crystal; symmetry; method; result; measured
Ba₅In₄Te₄S₇; Imm2, #44; revPBE; calculated smallest direct band-gap energy Eg,dir 1.26 eV; band gap 2.13 eV (optical absorption edge)
rock salt NaF; Fm3̄m, #225; r²SCAN+rVV10; formation energy from the elements -2.98 eV atom⁻¹; formation enthalpy -573.6 kJ/mol (villiaumite, 298 K)
chalcopyrite AgFeSe₂; I4̄2d, #122; LDA; "a-axis lattice constant 5.671 Å; unit-cell parameter c 10.696 Å"; -
Pd3Pb; Pm-3m; r²SCAN-L; a-axis lattice constant 4.108 Å; a = 4.022 Å (ordered Cu3Au type)